First-principles data

We ran MACE-MPA-0 (machine-learned potential) on CdZnCu$_{4}$Ge$_{2}$S$_{4}$Te$_{4}$ (P1, No. 1) and found that its formation energy from the elements is -0.30 eV/atom. When Ag$_{4}$Pt$_{7}$ (C2/m, No. 12) is calculated with PET-OMAD-S (machine-learned potential), the Voigt–Reuss–Hill shear modulus is 58.71 GPa, the isotropic Young's modulus in the Voigt–Reuss–Hill (VRH) scheme is 160.0 GPa, the VRH Poisson's ratio is 0.363, the longitudinal wave speed c$_{L}$ in a polycrystal is 3.942 km s⁻¹, the v$_{t}$ (polycrystal) is 1.830 km s⁻¹ and the elastic Debye temperature θ$_{D}$ is 246.2 K. When Zr substituting for W in TiWP2 (P-3m1) (1 in 9) is calculated with DFT-PBEsol, the substitutional energy is -1.18 eV. When CuSbSe (P2$_{1}$3, No. 198) is calculated with PET-OMat-S (machine-learned potential), the bulk modulus K is 66 GPa. We ran DFT-PBEsol on the point defect Ge$_\text{i}^{×}$ in Al$_{4}$Au$_{3}$La$_{2}$Ge (P-4m2, No. 115) (30-atom supercell, referenced to the pure elements) and found that its formation enthalpy is 2.14 eV. We ran DFT-PBEsol on the (010) surface of Bi2Te2Se (P21/m) (6.5 Å film) (remark: doubtful: the cell's symmetry or starting geometry may have kept it from a lower structure) and found that its surface energy σ is 0.36 J m-2. When a neutral Al interstitial in In2Al4P5Sb (P3m1) (36-atom cell) is calculated with r2SCAN+D4 (remark: doubtful: the moment doesn't fit the electron count, so bands are partly filled on this k-mesh), the net spin magnetic moment per cell is 0.556 μ_B and the largest single-site spin moment (m$_{max}$) is 0.051 μ_B. We ran MS-PBEl on the point defect Pd$_\text{Nb}$ in Au$_{2}$Nb (P6/mmm, No. 191) (sublattice concentration 1/9) (remark: doubtful: it includes the strain energy of another functional's geometry) and found that its substitutional energy is 1.17 eV. We ran DFT (r2SCAN) on a (001)-oriented NbBa$_{2}$N$_{3}$ surface (C2/c, No. 15) (13.1 Å thick) and found that its conduction band minimum below the vacuum level is 1.47 eV. We ran GAM on the (11-20) surface of InAl3As3Sb (P3m1) (6.2 Å film) and found that its conduction band minimum below the vacuum level is 4.13 eV. When Mo6Ag (Fmmm) is calculated with AM05, the calculated band gap is 0.00 eV. We ran r2SCAN+rVV10 on Ga3AlSeTe5 (Cm) and found that its formation energy from the elements is -0.46 eV/atom. When the (110) surface of RbKBrI (P4/mmm) (10.4 Å film) is calculated with MACE-MPA-0 (machine-learned potential), the surface energy σ is 0.09 J m-2. When the point defect N$_\text{O}$ (next to 1 H and 1 P) in ferroelectric rubidium dihydrogen phosphate (sublattice concentration 1/16) is calculated with SevenNet-l3i5 (machine-learned potential), the substitutional energy is 4.60 eV. When the point defect Sc$_\text{Ti}^{×}$ in Ti$_{3}$ScMg$_{2}$S$_{8}$ (R-3m, No. 166) (28-atom supercell, referenced to the pure elements) is calculated with DFT-PBEsol, the formation enthalpy is -1.33 eV. We ran PET-MAD-S 1.6 (machine-learned potential) on InSn2Se4 (I-42d) and found that its atomic volume is 28.7 A^3/atom. When PbSiO3 (P2/c) is calculated with DFT (r2SCAN), the a is 11.25 angstrom, the lattice parameter b is 7.061 angstrom and the c is 13.02 angstrom. Measurements on it find a = 11.195, b = 7.037 Å (single crystal, single-crystal X-ray diffraction, on the paper's own axes). We ran DFT (r2SCAN) on a neutral P vacancy (5-fold site) in Sr2ScPd7P3 (I-4m2) (26-atom cell, from the pure elements) and found that its formation enthalpy is 2.54 eV. When the point defect Ta$_\text{Nb}$ in MoW$_{6}$Nb (Cmmm, No. 65) (sublattice concentration 1/4) is calculated with DFT-PBEsol, the substitutional energy is -0.11 eV. We ran DFT-PBEsol on the (110) surface of Hf2NiAg3 (P4mm) (9.7 Å film) and found that its total magnetic moment per atom is 0.00 μB/atom. When a (010)-oriented Ga$_{2}$Pd$_{6}$Sc surface (C2/m, No. 12) (9.0 Å thick) is calculated with DFT-PBEsol, the work function Φ is 4.53 eV. When S substituting for Se (site 2 of 2) in Mg2Cd2Se3Te (C2) (1 in 12) is calculated with DFT (r2SCAN), the a is 13.69 angstrom, the lattice parameter b is 6.140 angstrom, the c is 6.138 angstrom, the mean distance between the dopant and its 4 nearest neighbours is 2.537 angstrom and the volume change per atom is -0.844 %. When In$_{3}$SbTe$_{6}$ (Pm, No. 6) is calculated with PET-MAD-S 1.6 (machine-learned potential) (remark: doubtful: it includes the strain energy of another functional's geometry), the formation energy from the elements is -0.34 eV/atom. We ran DFT-PBEsol on the point defect Cu$_\text{Al}^{×}$ (site 3 of 3) in Al$_{5}$Cu (P-3m1, No. 164) (copper-rich, 24 atoms/cell) and found that its formation enthalpy is -0.05 eV. We ran MACE-MPA-0+D3(BJ) (machine-learned potential) on the point defect Br$_\text{Te}$ in tetradymite (Bi$_{2}$Te$_{2}$S) (sublattice concentration 1/14) and found that its substitutional energy is -0.81 eV. When Cu$_{2}$CeLiP$_{2}$ (P-3m1, No. 164) is calculated with HSEsol, the total magnetic moment per atom is 0.17 μB/atom. We ran rev-vdW-DF2 on a (110)-oriented B2 PtSc surface (Pm-3m, No. 221) (13.8 Å thick) and found that its D(E) averaged from about 0.2 eV below to about 0.2 eV above E$_{F}$ is 0.630 states/eV per atom. We ran hybrid DFT (HSE06) on a neutral In-on-Pd antisite (site 2 of 2) in Pd4AuIn3 (P4/mmm) (32-atom cell, from the pure elements) (remark: doubtful: it includes the strain energy of another functional's geometry) and found that its formation enthalpy is 1.48 eV. We ran HSE06+D3(BJ) on a freestanding sheet of UO$_{2}$Br (Cmcm, No. 63) (layer count 2) and found that its calculated band gap is 2.38 eV. When In substituting for Al in FeGa4Al (I4/mcm) (1 in 4) is calculated with AM05 (remark: doubtful: it includes the strain energy of another functional's geometry), the substitutional energy is 0.87 eV. When the (100) surface of CaMnFeSi2 (I-4m2) (7.7 Å film) is calculated with DFT-PBEsol, the surface energy σ is 1.89 J m-2. We ran DFT (r2SCAN) on Ti$_{2}$Se$_{3}$ (R-3c, No. 167) and found that its D(E) averaged from about 0.2 eV below to about 0.2 eV above E$_{F}$ is 0.592 states/eV per atom.